[DFT (LDA)] NbAlPb2O6 [P4/mmm, tetragonal], +3.6% isotropic strain within the (110) plane: computed VBM–CBM gap = 1.01 eV
[MACE-MPA-0 (machine-learned potential)] Ge2In2O5 [P-3m1, trigonal] (remark: doubtful: it includes the strain energy of another functional's geometry): E_f = -1.21 eV per atom
[DFT-PBEsol] Hf2ScLaO7 [C2, monoclinic]: average electron effective mass = 0.51 m0
[GFN1-xTB (tight binding)] SiGe [Cm, monoclinic], -1% isotropic strain within the (010) plane: atomic volume = 22.8 Å^3/atom
[DFT-PBEsol] ZrHfBa2O6 [P4/mmm, tetragonal], under 6 GPa: lowest zone-center optical phonon frequency (negative if imaginary) = 89.33 cm⁻¹, relative permittivity εr (electronic contribution, averaged over directions) = 4.838, directionally averaged long-wavelength refractive index = 2.200, optical anisotropy Δn (ne − no) = -0.001
[DFT-PBEsol] MgCNi3 [Pm-3m]: atomic volume = 10.7 Å^3/atom
[DFT-PBE] MgIn2O4 [I4/mmm]: E_f = -1.46 eV per atom
[rev-vdW-DF2] WSe3 [P6/mmm] (remark: doubtful): relative total energy (P-421m phase taken as zero) = 179.5 meV atom⁻¹
[DFT-PBEsol] Sc2InN3 [P4/mmm], +4.5% uniaxial strain along [001]: lattice parameter along the a axis = 3.165 Å, lattice parameter c = 14.30 Å, mass per unit volume = 5.720 g/cm³, ⟨dNN⟩ = 2.238 Å, minimum distance from N to its nearest neighbors = 2.238 Å, longest N bond length in the first coordination shell = 2.462 Å
[DFT-PBEsol] α-PbO2-type SnO2 [Pbcn, orthorhombic], +2% isotropic strain within the (010) plane: energy relative to the unstrained structure = 8.478 meV atom⁻¹, mean in-plane stress σ∥ (positive = tensile) = 5.893 GPa
[DFT-PBEsol] Sn3C2Ge [I-4m2, tetragonal], +2% uniaxial deformation along [110]: atomic volume = 19.6 Å^3/atom
[PBE+D3(BJ)] ZnMg4Se5 [I4/m, tetragonal]: computed direct gap Eg,dir = 1.240 eV
[DFT (LDA)] Co3W3Ge2Si [P-62m, hexagonal] (remark: doubtful: it includes the strain energy of another functional's geometry): E_f = -0.14 eV per atom
[DFT-PBE] Ni3Ru7 [Amm2, orthorhombic]: electronic density of states near the Fermi level (within about 0.2 eV) = 1.171 states/eV per atom
[vdW-DF] SnPbTe2 [P4/mmm, tetragonal], +1.5% axial strain along [100] at fixed cross-section (remark: without LO-TO splitting): ω_max(Γ) = 80 cm⁻¹; vs experimental value: unstrained Pb0.5Sn0.5Te (alloy, cubic rocksalt, Fm-3m): highest zone-centre phonon = 29.04 cm⁻¹ (5 K, inelastic neutron scattering)
[DFT-PBE] GaB2Sb3 [P3m1]: electronic density of states near the Fermi level (within about 0.2 eV) = 0.105 states/eV per atom
[EAM (force field)] Ni3Co3Fe2 [P4mm, tetragonal], +4.5% isotropic strain within the (110) plane: atomic volume = 11.9 Å^3/atom
[PBE+U] FeAg2NaO3 [P42/mnm, tetragonal]: atomic volume = 14.5 Å^3/atom
[DFT-PBEsol] NiFeH4 [Cmmm, orthorhombic]: electronic density of states near the Fermi level (within about 0.2 eV) = 0.629 states/eV per atom, spin polarization P close to the Fermi level = -74.30 %, largest on-site spin moment = 2.183 Bohr magnetons
[revPBE] Ni3CoSi8 [Pmmm, orthorhombic]: computed VBM–CBM gap = 0.00 eV
[PBE+U] CsCdCrF6 [Imma]: E_f = -2.92 eV per atom
[DFT-PBE] PtCoGeSi [Pm, monoclinic], -0.75% isotropic strain within the (001) plane: electronic density of states near the Fermi level (within about 0.2 eV) = 0.220 states/eV per atom, energy relative to the unstrained structure = 1.491 meV atom⁻¹, mean in-plane stress σ∥ (positive = tensile) = -2.186 GPa
[DFT-PBEsol] half-Heusler CoNbSb, +0.8% isotropic strain within the (001) plane (remark: doubtful: the average over energy may be far from the value at the Fermi level itself, and can even change the other way): electronic density of states near the Fermi level (within about 0.2 eV) = 1.554 states/eV per atom
[BLYP] γ′-Co3Ta: atomic volume = 12.5 Å^3/atom; vs experimental value: volume = 12.36 Å³/atom (diffraction)